Simulation summary

When MnCoAlSi (F-43m, No. 216) (-0.75% [111] uniaxial strain) is calculated with DFT (PBE) (remark: without LO-TO splitting), the ω_max(Γ) is 374 1/cm. When Ta3VO10 (Pm, No. 6) ((100) in-plane biaxial strain of +1.5%, no out-of-plane cell relaxation) is calculated with DFT (PBEsol) (remark: without LO-TO splitting), the ω_max(Γ) is 932 1/cm. Experimentally, SrTiO3 (Pm-3m) has a highest zone-centre phonon of 546 cm⁻¹ (cubic perovskite, earlier experimental reports). When cubic SrTiO3 is calculated with rigid-ion Morse (force field) (remark: without LO-TO splitting), the ω_max(Γ) is 689 1/cm. We ran DFT (PBEsol) on PdBi (P63/mmc, No. 194) (remark: without LO-TO splitting) and found that its ω_max(Γ) is 190 1/cm. We ran PBE+D3(BJ) on ordered WSe0.5Te1.5 (P3m1, No. 156) (at p = 1.5 GPa) (remark: without LO-TO splitting) and found that its ω_max(Γ) is 277 1/cm. We ran DFT (PBEsol) on Na6CdBr8 (Fm-3m, No. 225) (at the lattice parameters of Na6CdCl8) (remark: without LO-TO splitting) and found that its ω_max(Γ) is 238 1/cm. When In3PAs2 (I-4m2, No. 119) is calculated with DFT (PBE) (remark: without LO-TO splitting), the ω_max(Γ) is 286 1/cm. When BiSbSeTe2 (R3m, No. 160) (at p = 3 GPa) is calculated with PET-MAD-S 1.6+D3(BJ) (machine-learned potential) (remark: without LO-TO splitting), the ω_max(Γ) is 181 1/cm. We ran DFT (PBE) on Ga3AlN4 (Cm) (remark: without LO-TO splitting) and found that its ω_max(Γ) is 676 1/cm. We ran DFT (PBE) on a sheet of CuAlI4 (-0.5% biaxial strain in its plane) (remark: without LO-TO splitting) and found that its ω_max(Γ) is 292 1/cm. We ran DFT (PBEsol) on a 2D slab of GaSe (isotropic in-plane strain of +0.75%) (remark: without LO-TO splitting) and found that its ω_max(Γ) is 303 1/cm. In the lab, Si0.5Ge0.5 (diamond-type random alloy, Fd-3m) shows a highest zone-centre phonon of 490 cm⁻¹ (film, 300 K, Raman scattering). We ran GFN1-xTB (tight binding) on zinc-blende SiGe (F-43m) (remark: without LO-TO splitting) and found that its ω_max(Γ) is 332 1/cm.